AgMnO4 (P21/c): calculated and measured properties

Density: calculated: r²SCAN 4.66 g/cm³ | expt.: 4.49 g/cm³ (monoclinic); 4.507 g/cm³ (monoclinic (H0_9)); 4.4 g/cm³
Volume: calculated: HSE06 15.07 Å³/atom; r²SCAN 13.46 Å³/atom; PBEsol 13.41 Å³/atom | expt.: 13.95 Å³/atom (diffraction)